{"formula": "monoclinic Mg2HfZrN4", "sg": "No. 10", "case": "+3.6% (010) biaxial strain, out-of-plane dimension fixed", "xc": "DFT-PBEsol", "total energy per atom referenced to zero strain [meV per atom]": 38.51, "average of the two in-plane principal stresses (tension taken as positive) [GPa]": 14.37}
{"formula": "hexagonal MgScAu2Si2", "sg": "No. 187", "xc": "r2SCAN+D3(BJ)-ATM", "ΔHf [eV/atom]": -0.64}
{"formula": "tetragonal Li2CdSiSe4", "sg": "No. 82", "xc": "r2SCAN+D3(BJ)", "static dielectric constant": 7.8}
{"formula": "cubic PdCuIn2", "sg": "No. 225", "xc": "DFT-PBEsol", "lowest zone-center optical phonon frequency (negative if imaginary) [cm⁻¹]": 87.32}
{"formula": "BC8 silicon", "xc": "GFN1-xTB (tight binding)", "volume per atom [Å³/atom]": 20.2, "observed": "volume = 18.26 Å³/atom (diffraction)"}
{"formula": "trigonal MgHg2Zn5Se8", "sg": "No. 156", "xc": "TASK", "harmonic mean of the directional hole effective masses [mₑ]": 0.420}
{"formula": "Co2N", "sg": "Pnnm", "case": "+5.4% shear strain between [010] and [100]", "xc": "DFT-PBEsol", "remark": "without LO-TO splitting", "highest-frequency Γ mode without LO–TO splitting [cm⁻¹]": 730}
{"formula": "SrSiO3", "sg": "Pm-3m", "case": "-2.4% uniaxial strain along [110]", "xc": "DFT-PBEsol", "computed Eg (direct) [eV]": 3.692}
{"formula": "monoclinic AuPS2", "sg": "No. 8", "case": "ε_[001] = +0.8%, uniaxial", "xc": "HSE06+D3", "volume per atom [Å³/atom]": 22.1}
{"formula": "rhombohedral Mg3BeSTe3", "sg": "No. 160", "xc": "DFT-PBEsol", "lowest zone-center optical phonon frequency (negative if imaginary) [cm⁻¹]": 56.57, "mean electronic dielectric constant ε∞": 5.911, "static refractive index n(0) averaged over directions": 2.431, "Δn (ne − no)": -0.021}
{"formula": "ScRhIn5", "sg": "P4/mmm", "xc": "DFT-PBEsol", "ΔHf [eV/atom]": -0.40}
{"formula": "orthorhombic NbRuPdCu", "sg": "No. 47", "xc": "HSEsol", "lowest zone-center optical phonon frequency (negative if imaginary) [cm⁻¹]": 102.6}
{"formula": "rhombohedral YOsH6", "sg": "No. 166", "xc": "DFT-r2SCAN", "volume per atom [Å³/atom]": 8.5}
{"formula": "Ba3SrNb2O9", "sg": "P-3m1", "xc": "DFT-HSE06", "computed band-gap energy [eV]": 4.55}
{"formula": "hexagonal Mo4RuAlN2", "sg": "No. 187", "case": "lattice parameters set to Ti4RuAlN2 values", "xc": "DFT-r2SCAN", "electronic density of states near the Fermi level (within about 0.2 eV) [states/eV per atom]": 0.862}
{"formula": "monoclinic AuAg4Sn", "sg": "No. 12", "xc": "DFT (LDA)", "electronic density of states near the Fermi level (within about 0.2 eV) [states/eV per atom]": 0.281}
{"formula": "monoclinic Ba2LuZrO6", "sg": "No. 12", "xc": "MACE-MPA-0 (machine-learned potential)", "remark": "without LO-TO splitting", "highest-frequency Γ mode without LO–TO splitting [cm⁻¹]": 690}
{"formula": "rhombohedral Mo2CrMn3", "sg": "No. 166", "case": "+1% (0001) biaxial strain", "xc": "vdW-DF-cx", "volume per atom [Å³/atom]": 12.4}
{"formula": "orthorhombic Cs2Y2MgCdSe6", "sg": "No. 38", "xc": "DFT-r2SCAN", "computed Eg (direct) [eV]": 2.918}
{"formula": "tetragonal CsRbAg2S2", "sg": "No. 99", "xc": "PBEsol+D4", "ΔHf [eV/atom]": -0.64}
{"formula": "hexagonal Ta4InC2P", "sg": "No. 187", "xc": "optB88-vdW", "volume per atom [Å³/atom]": 14.8}
{"formula": "hexagonal ScRh3B2", "sg": "No. 191", "xc": "DFT-r2SCAN", "lowest zone-center optical phonon frequency (negative if imaginary) [cm⁻¹]": -25.23}
{"formula": "Ga3PAs2", "sg": "I-4m2", "case": "+2.4% biaxial strain in the (001) plane", "xc": "DFT-r2SCAN", "out-of-plane strain normal to (001) [%]": -2.116}
{"formula": "orthorhombic VWIrNi", "sg": "No. 47", "xc": "DFT-PBEsol", "bulk elastic modulus [GPa]": 295}